DFT results

r²SCAN-L run on PdCu4Sn in F-43m finished: volume = 14.0 Å³/atom
PBEsol run on In2Ga2As3Sb in Amm2 finished: volume = 26.9 Å³/atom
SevenNet-0 (machine-learned potential) run on cubic perovskite BaNbO3 in Pm-3m finished: volume = 14.3 Å³/atom; vs observed: volume = 13.18 Å³/atom (diffraction)
HSE06 run on RbAgBr2 in R-3m finished: volume = 32.0 Å³/atom
MACE-MPA-0 (machine-learned potential) run on Sn3Ge8Si in P3m1 finished: volume = 26.0 Å³/atom
HSE06 run on BaGeN in R-3m finished: volume = 25.4 Å³/atom
vdW-DF2 run on Y4Au3Zn in P4/mmm finished: volume = 24.2 Å³/atom
r²SCAN+rVV10 run on NiPdAg2O4 in P2/m finished: volume = 12.4 Å³/atom
PBEsol run on CdPb3Se3Te in R3m finished: volume = 30.8 Å³/atom
LDA run on AlGa4P4Sb in R3m finished: volume = 21.3 Å³/atom
r2SCAN run on AlB2-type titanium diboride, +1.2% biaxial strain in the (10-10) plane finished: volume = 8.7 Å³/atom; vs observed: unstrained TiB2 (P6/mmm): volume = 8.55 Å³/atom (diffraction)
PET-OMAD-S (machine-learned potential) run on Au3In in Pmmn, at 6 GPa finished: volume = 17.1 Å³/atom; vs observed: Au3In (Pmmn) at ambient pressure: volume = 17.98 Å³/atom (diffraction)